Simulation summary

We ran DFT-PBE on PtPdSn2 in #164 and found that its mass per unit volume is 10.74 g cm⁻³, its avg. NN distance rNN is 2.767 Å, its lattice parameter a is 4.164 Å, its cell parameter along the c axis is 5.547 Å and its Pd-site bond length averaged over the 8 nearest neighbours is 2.783 Å.
Measurements on La2Zn17 (R-3m) find a = 9.132, c = 13.334 Å (diffraction). When La2Zn17 in #166 is calculated with DFT-PBE, the mass per unit volume is 7.170 g cm⁻³, the avg. NN distance rNN is 2.672 Å, the lattice parameter a is 9.140 Å, the cell parameter along the c axis is 13.34 Å and the La-site bond length averaged over the 19 nearest neighbours is 3.354 Å.
In experiments on TiGe (orthorhombic, Pmm2), the density is 5.86 g/cm³. When TiGe in #194 is calculated with DFT-r2SCAN, the mass per unit volume is 4.677 g cm⁻³, the avg. NN distance rNN is 2.519 Å, the lattice parameter a is 4.428 Å, the cell parameter along the c axis is 5.038 Å and the Ti-site bond length averaged over the 4 nearest neighbours is 2.538 Å.
Measurements on CuI (F-43m) find a density of 5.63 g/cm³ (298 K). We ran PBE+D3(BJ) on copper monoiodide in #156 and found that its mass per unit volume is 6.138 g cm⁻³, its avg. NN distance rNN is 2.606 Å, its lattice parameter a is 4.091 Å, its cell parameter along the c axis is 21.33 Å and its d_min(Cu–any atom) is 2.604 Å.
When Ga4I7 in #166 is calculated with DFT-r2SCAN, the mass per unit volume is 4.325 g cm⁻³, the avg. NN distance rNN is 2.787 Å, the lattice parameter a is 8.047 Å, the cell parameter along the c axis is 47.95 Å and the mean first-shell distance at the I site is 2.665 Å.
When Pb2SnTiO6 in #38 is calculated with DFT-PBE, the mass per unit volume is 8.139 g cm⁻³, the avg. NN distance rNN is 2.039 Å, the lattice parameter a is 7.993 Å, the cell length b is 5.805 Å, the cell parameter along the c axis is 5.953 Å and the Sn-site bond length averaged over the 6 nearest neighbours is 2.086 Å.
We ran DFT-PBEsol on Co3Au3Sn2 in #166 and found that its mass per unit volume is 12.69 g cm⁻³, its avg. NN distance rNN is 2.566 Å, its lattice parameter a is 4.074 Å, its cell parameter along the c axis is 27.44 Å and its Au-site bond length averaged over the 14 nearest neighbours is 3.226 Å.
We ran DFT-PBEsol on pyrochlore Y2Mn2O7 (-1.5% biaxial strain parallel to (001)) and found that its mass per unit volume is 5.651 g cm⁻³, its avg. NN distance rNN is 1.955 Å, its minimum first-shell coordination distance d_min of Y is 2.121 Å, its longest center-to-vertex distance in the Y coordination polyhedron is 2.121 Å and its relative change in the (001) interplanar spacing is 1.193 %.